Simulation summary

According to PBEsol, L11 NiCu [R-3m] (remark: doubtful) has a near-Fermi-level density of states (DOS, window half-width ≈ 0.2 eV) of 0.910 states/eV per atom.
At the PET-OMAD-S (machine-learned potential) level, monoclinic Ta₂S₅ (tantalum sulfide) [C2/m] (remark: doubtful: it relaxed to a cell whose proportions differ from the given one's by over 8%) shows a formation energy from the elements of -0.71 eV per atom.
According to HSE06@PBE, monoclinic ZnCdGa₄Se₈ (zinc cadmium gallium selenide) [C2] (on the lattice of ZnCdAl4Se8) has a computed energy band gap of 2.30 eV.
According to PBE, orthorhombic LaAlO₃ (lanthanum aluminum oxide) [Imma] (at 4.5 GPa) has an electron band mass of 0.62 m0.
According to PBEsol+D3, tetragonal KLaSn₂O₆ (potassium lanthanum tin oxide) [P4/mmm] (started as Cm) has a V/N of 13.6 Å^3/atom.
Experiment gives AlCu (body-centered orthorhombic) a density of 5.13 g/cm³. At the LDA level, AlCu [P-6m2] shows a lattice parameter a of 2.731 Å, a unit-cell edge length c of 3.989 Å, a crystal density of 5.835 g/cm3, a ⟨dNN⟩ of 2.542 Å, a shortest Al–neighbor distance in the first coordination shell of 2.542 Å and a longest center-to-vertex distance in the Al coordination polyhedron of 2.731 Å.
According to PET-OMat-S+D3(BJ) (machine-learned potential), monoclinic YSc₂GaN₄ (yttrium scandium gallium nitride) [Cm] has a bulk modulus of 176 GPa.
At the r²SCAN+D3(BJ) level, trigonal Ga₄Se₃S [P3m1] shows a V/N of 23.7 Å^3/atom.
According to r2SCAN, tetragonal BaSrHf₂O₆ (barium strontium hafnium oxide) [P4/mmm] has an electron band mass of 0.48 m0.
According to MACE-MPA-0+D3(BJ) (machine-learned potential), orthorhombic HfTi₃O₈ (hafnium titanium oxide) [C222] has a V/N of 12.2 Å^3/atom.
According to PBEsol, rhombohedral SnGe₃ (tin germanide) [R3m] (+1% biaxial strain in the (11-20) plane) has a unit-cell edge length c of 20.70 Å, a crystal density of 5.348 g/cm3, a ⟨dNN⟩ of 2.522 Å, a shortest Sn–neighbor distance in the first coordination shell of 2.603 Å, a longest center-to-vertex distance in the Sn coordination polyhedron of 2.666 Å and a strain component in the direction normal to (112̄0) of -0.590 %.
At the rev-vdW-DF2 level, monoclinic Ge₄SSe₂Te [Pm] shows a shortest Ge–neighbor distance in the first coordination shell of 2.434 Å and a longest center-to-vertex distance in the Ge coordination polyhedron of 2.799 Å.
At the PBEsol level, Ba2ZrTiO6 [P4/mmm] (-2% uniaxial strain along [001]) shows an electron band mass of 0.58 m0.
Experimentally, unstrained Ag2O (Pn-3m) has a band gap of 1.2 eV (approximate value). According to PBE, cubic Ag2O [Pn-3m] (+1.2% shear strain between [001] and [110]) has a computed energy band gap of 0.00 eV.
According to PBEsol, orthorhombic Hf₃MoN₄ (hafnium molybdenum nitride) [Imm2] has a near-Fermi-level density of states (DOS, window half-width ≈ 0.2 eV) of 0.352 states/eV per atom.
According to PBEsol, orthorhombic Fe-Co-Pt compound FeCo₂Pt [Pmmm] has a near-Fermi-level density of states (DOS, window half-width ≈ 0.2 eV) of 1.005 states/eV per atom, a Fermi-surface average of vF of 2.931 10⁵ m/s, an electron spin polarization in an energy window around EF of -51.89 % and a maximum site-projected spin moment of 2.624 Bohr magnetons.
According to PBEsol, trigonal Ni₆Co₂Si₃Ge [P3m1] (at 5 GPa) has a near-Fermi-level density of states (DOS, window half-width ≈ 0.4 eV) of 0.613 states/eV per atom.
At the GFN1-xTB (tight binding) level, trigonal Al₂PAs [P3m1] shows a lowest optical phonon frequency at Γ (imaginary shown as negative) of 67.13 cm^-1.
At the LDA level, orthorhombic Na₂PtO₂ (sodium platinum oxide) [Immm] (+1.2% biaxial strain in the (001) plane) (remark: without LO-TO splitting) shows an ω_max(Γ) of 563 cm^-1.
At the PBE level, orthorhombic Ni-In-Sn compound Ni₂InSn [Pmm2] shows a lattice parameter a of 4.408 Å, a b-axis length of 5.222 Å and a unit-cell edge length c of 9.101 Å.
According to PBE, monoclinic AlGa₅NSb₅ [Cm] has a V/N of 26.5 Å^3/atom.
As measured, ZnTe (F-43m) has a volume of 28.22 Å³/atom (diffraction). According to PBE, hexagonal ZnTe (zinc telluride) [P6₄22] has a V/N of 26.6 Å^3/atom.
At the PBEsol level, hexagonal MoVTe₄ (molybdenum vanadium telluride) [P6̄m2] (+1.5% biaxial strain in the (0001) plane) shows a near-Fermi-level density of states (DOS, window half-width ≈ 0.2 eV) of 0.260 states/eV per atom, an electron spin polarization in an energy window around EF of -42.67 % and a maximum site-projected spin moment of 1.023 Bohr magnetons.
According to PBE, orthorhombic MgGeO₂ [Cmc2₁] has a V/N of 12.4 Å^3/atom.